Computed values

1. RbAuF6 [R-3m, #166]: PET-MAD-S 1.6 (machine-learned potential) (remark: without LO-TO splitting) top optical phonon 615 cm⁻¹
2. VHg [P2_1/m, #11]: GGA-PBEsol density of states within about 0.2 eV of the Fermi level 1.069 states/eV per atom, mean Fermi velocity 2.648 10⁵ m/s
3. Na4Al4As3P [P1, #1]: PET-OMAD-S (machine-learned potential) bulk modulus 36 GPa
4. NbAg2 [Immm, #71], constrained to the NbPd2 lattice: LDA density of states within about 0.2 eV of the Fermi level 0.574 states/eV per atom, mean Fermi velocity 4.046 10⁵ m/s
5. Hf2SnS4Se2 [P3m1, #156], (0001) in-plane biaxial strain of +1.5%, no out-of-plane cell relaxation: SevenNet-l3i5+D3(BJ) (machine-learned potential) energy relative to the unstrained cell 4.886 meV/atom, mean in-plane stress, positive in tension 2.194 GPa
6. Cu5BiO5 [C2/m, #12]: r²SCAN density of states within about 0.4 eV of the Fermi level 0.567 states/eV per atom
7. Sn2SeTe [Pmn2_1, #31], ε = +2.4% along [100], all other strain components zero: rev-vdW-DF2 mean electron mass 0.21 electron masses
8. BaMg2AsBi [Cm], Cm order with 61% unlike pairs: r²SCAN volume 30.5 Å³ per atom
9. CeFeSi2 [Cmcm]: GGA-PBEsol energy of formation -0.68 eV per atom
10. Ru3Mo4 [I4/mmm, #139]: HSEsol volume 14.5 Å³ per atom
11. Hf3InP [Cmcm, #63], uniaxial strain ∥ [010]: +1.6%: HSE06 volume 20.9 Å³ per atom
12. TaRhCoCu [F-43m, #216]: r²SCAN density 12.74 g/cm³, mean distance to the nearest neighbour 2.581 Å, lattice constant a 5.961 Å, mean distance from the Ta site to its 8 nearest neighbours 2.581 Å
13. Li2GeI4 [I4/mmm, #139]: LDA hole mass (harmonic mean over directions) 0.304 m_e
14. L21 PrAg2In: GGA-PBEsol (remark: not the ground state) elastic constant C12 66.98 GPa, elastic constant C44 31.61 GPa, largest spin moment on one atom 1.969 μB, Poisson's ratio (Hill average) 0.360, longitudinal speed of sound in a polycrystal 3.471 km/s, transverse speed of sound in a polycrystal 1.623 km/s
15. Mg2B3 [C2/m, #12], constrained to the Mg2C3 lattice: HSE06 (remark: doubtful: a control may not isolate what it is meant to, or may not be quite as described) density of states within about 0.2 eV of the Fermi level 0.183 states/eV per atom
16. PrNiO2 [P4/mmm]: optPBE-vdW net moment 0.48 μB per atom
17. Ag2CrSe2F [Pmmn, #59], FM ordering: HSE06 net moment 0.50 μB per atom
18. Cd5Zn2Se2Te5 [R3m]: SevenNet-0 (machine-learned potential) shear modulus (Hill average) 10.62 GPa, Young's modulus (Hill average) 29.11 GPa, elastic constant C11 51.39 GPa, elastic constant C12 29.59 GPa, elastic constant C13 28.01 GPa, elastic constant C33 62.78 GPa
19. AuCo2Sn2 [Pmma, #51]: SCAN density of states within about 0.2 eV of the Fermi level 0.489 states/eV per atom, spin polarisation near the Fermi level -14.99 %, largest spin moment on one atom 1.267 μB
20. Na2Li2CaBi2 [R-3m, #166]: HISS mean electron mass 0.09 electron masses
21. PtNiGe2 [Pm], -2.4% biaxial strain in the (100) plane: GGA-PBEsol volume 14.4 Å³ per atom
22. MnFe6Ni [Pmm2, #25]: GGA-PBEsol net moment 1.93 μB per atom
23. Sr3Bi2Se6 [R-3m, #166], uniaxial strain ∥ [1-100]: -2.4%: HSE06+D3(BJ) theoretical band gap 1.33 eV
24. Cs3TbF6 [Fm-3m, #225]: LDA (VWN) largest spin moment on one atom 5.876 μB
25. niobium monosulfide [Fm-3m, #225]: LDA volume 15.3 Å³ per atom [expt.: NbS (P-6m2): volume 15.55 Å³/atom (diffraction)]
26. YScAlIn3Te6 [C2, #5], C2 chemical order, 53% hetero-pairs: r²SCAN energy relative to the C2 order with 40% unlike pairs 51.12 meV/atom, density of states within about 0.4 eV of the Fermi level 0.285 states/eV per atom
27. LaFe4Al8 [I4/mmm, #139], under biaxial strain of -1.5% in the (001) plane: SevenNet-l3i5 (machine-learned potential) energy relative to the unstrained cell 4.835 meV/atom, mean in-plane stress, positive in tension -3.374 GPa
28. C4Cl3CoO4Ge [R3, #146], at 1.5 gigapascals: rVV10 (remark: doubtful) hole mass (harmonic mean over directions) 5.995 m_e
29. InYAl2N4 [P3m1, #156], under biaxial strain of +1.5% in the (0001) plane: HSE06 theoretical band gap 2.42 eV
30. FePd2Cu [I4/mmm, #139], parallel magnetic moments: GGA-PBEsol net moment 0.93 μB per atom
31. LaHfNbO6 [P312, #149]: MACE-MPA-0 (machine-learned potential) volume 14.6 Å³ per atom
32. Be8HfSc3 [Fmmm]: GGA-PBEsol density of states within about 0.4 eV of the Fermi level 0.650 states/eV per atom